DFT results

Within MVS, KLiTlSb [R3m] is found to have a CBM effective mass of 0.32 m0.
In5B2P5As2 [Imm2] was studied in SevenNet-0+D3(BJ) (machine-learned potential) (remark: without LO-TO splitting), where its top zone-centre optical mode equals 633 cm-1.
RhNiTi<sub>2</sub>Al<sub>4</sub> [Imm2, orthorhombic] was studied in HSE06 (remark: doubtful: it includes the strain energy of another functional's geometry), where its formation energy from the elements equals -0.6 eV atom⁻¹.
AgGaGeSe<sub>4</sub> [I-4, tetragonal] was studied in HSE06, where its mean atomic volume equals 26 Å^3/atom.
Ga<sub>3</sub>AlPAs<sub>3</sub> [Pmm2, orthorhombic] (-1.5% uniaxial strain parallel to [100]) was studied in PET-OMat-S (machine-learned potential), where its total energy per atom referenced to zero strain equals 1.781 meV/atom and its applied uniaxial stress (σ > 0 for tension) equals -1.669 GPa.
Within HSE06+D3, carbon dioxide-III [Cmce, orthorhombic] is found to have a theoretical energy band gap of 8.3 eV.
CuCo<sub>2</sub>GaTe<sub>4</sub> [I-42m, tetragonal] was studied in PBEsol (remark: not the ground state; doubtful), where its mean atomic volume equals 24 Å^3/atom.
Within PBEsol, Sr<sub>3</sub>Ga<sub>2</sub>As<sub>4</sub> [C2/m, monoclinic] is found to have a formation energy from the elements of -0.8 eV atom⁻¹.
Ni<sub>2</sub>CoAl<sub>4</sub> [R-3m, rhombohedral] was studied in SOGGA, where its electronic density of states near the Fermi level (within about 0.2 eV) equals 0.761 states/eV per atom.
Within HSE06, In<sub>3</sub>PAsSb [Pm, monoclinic] (-3.6% uniaxial strain parallel to [100]) is found to have a theoretical energy band gap of 0.3 eV.
Sb2S2Se [Immm] was studied in WC, where its mean atomic volume equals 26 Å^3/atom.
Within HSE06, Ag<sub>2</sub>MnGaSe<sub>4</sub> [Fmm2, orthorhombic] is found to have a largest on-site spin moment of 4.317 Bohr magnetons.
Ni<sub>7</sub>Li<sub>3</sub> [C2/m, monoclinic] was studied in PBEsol, where its formation energy from the elements equals 0.1 eV atom⁻¹.
Within LDA, Y4Ag2InGa [R-3m] (remark: doubtful: it includes the strain energy of another functional's geometry) is found to have a formation energy from the elements of -0.5 eV atom⁻¹.
Within HSE06, ZnSiSe [P3m1, trigonal] is found to have a lowest zone-centre optic mode frequency (negative when imaginary) of 79.19 cm-1.
Au6In5Bi [R32] (+4.5% uniaxial strain along [1-100]) was studied in optB86b-vdW, where its electronic density of states near the Fermi level (within about 0.4 eV) equals 0.386 states/eV per atom.
Cu4Zn2SiGeSe4Te4 [Amm2] was studied in MACE-MPA-0 (machine-learned potential) (remark: without LO-TO splitting), where its top zone-centre optical mode equals 337 cm-1.
Experimentally, NiCr2S4 (C2/m) has an ordered moment of 1.57 μB (for Cr, 1.8 K, powder neutron diffraction). Within LDA, NiCr<sub>2</sub>S<sub>4</sub> [C2/m, monoclinic] is found to have an electronic density of states near the Fermi level (within about 0.2 eV) of 0.625 states/eV per atom, a DOS spin polarization near E<sub>F</sub> of 40.89 % and a largest on-site spin moment of 2.122 Bohr magnetons.
NbW<sub>2</sub>Mo<sub>3</sub>Co<sub>7</sub> [R3m, rhombohedral] (-1.2% (0001) biaxial strain) was studied in PBEsol, where its mean atomic volume equals 12 Å^3/atom.
Na<sub>4</sub>C<sub>4</sub>P<sub>3</sub>N [Fmm2, orthorhombic] (ordered C2 structure) was studied in HSE06, where its mean atomic volume equals 24 Å^3/atom.
Within r2SCAN, Mn4FePtPd4 [P4mm] (on the lattice of Mn4FePtNi4) is found to have an incompressibility of 307 GPa.
Within LDA, Mg<sub>2</sub>Fe<sub>3</sub>Al [R-3m, rhombohedral] (remark: without LO-TO splitting) is found to have a top zone-centre optical mode of 437 cm-1.
C<sub>10</sub>Br<sub>22</sub> [P-1, triclinic] (-0.8% (100) biaxial strain) was studied in r²SCAN+D3(BJ), where its mean atomic volume equals 25 Å^3/atom.
Y4HfNi5 [P4/mmm] was studied in MACE-MPA-0 (machine-learned potential) (remark: without LO-TO splitting), where its top zone-centre optical mode equals 156 cm-1.
Within MN15-L, cubic strontium nickelate (remark: doubtful) is found to have a total magnetic moment per atom of 0.0 Bohr magnetons per atom.
Within PBEsol, BaScCoO<sub>6</sub> [P312, trigonal] is found to have an electronic density of states near the Fermi level (within about 0.2 eV) of 0.581 states/eV per atom, a DOS spin polarization near E<sub>F</sub> of -99.76 % and a largest on-site spin moment of 1.538 Bohr magnetons.
Within HSE06, Cs<sub>2</sub>PbTe<sub>2</sub> [Ibam, orthorhombic] (+1.2% (001) biaxial strain) is found to have a maximum distance from Te to its first-shell neighbors of 3.159 Å and an out-of-plane strain normal to (001) of -0.815 %.
Within HSE06, Cs4RbKSb2 [P-62m] (on the lattice of Cs4RbKBi2) is found to have a theoretical E<sub>g</sub>^dir of 0.755 eV.
ZrB12 [Fm-3m] was studied in SCAN+rVV10, where its electronic density of states near the Fermi level (within about 0.4 eV) equals 0.096 states/eV per atom.
CaTiN<sub>2</sub>O<sub>8</sub> [P-3, trigonal] was studied in PBEsol, where its lowest zone-centre optic mode frequency (negative when imaginary) equals 67.37 cm-1, its average electronic part of the relative permittivity equals 4.769, its static refractive index n(0) averaged over directions equals 2.184 and its optical anisotropy Δn (n<sub>e</sub> − n<sub>o</sub>) equals -0.072.
BeCu<sub>2</sub>GeS<sub>4</sub> [Aem2, orthorhombic] was studied in SevenNet-0 (machine-learned potential), where its speed of sound (shear waves, polycrystal) equals 2.664 km s⁻¹ and its Debye temperature (elastic) equals 341.9 K.
Within HSEsol, MgTaRu<sub>2</sub> [Fm-3m, cubic] is found to have a theoretical energy band gap of 0.0 eV.